Calculated properties

- Ag7Al3 in Pmm2: EAM (force field) incompressibility 100 GPa
- theta-NTa in P-6m2: PET-MAD-S 1.6 (machine-learned potential) incompressibility 259 GPa; vs observed: bulk modulus = 369 GPa (powder, synchrotron XRD in a diamond anvil cell to 41 GPa)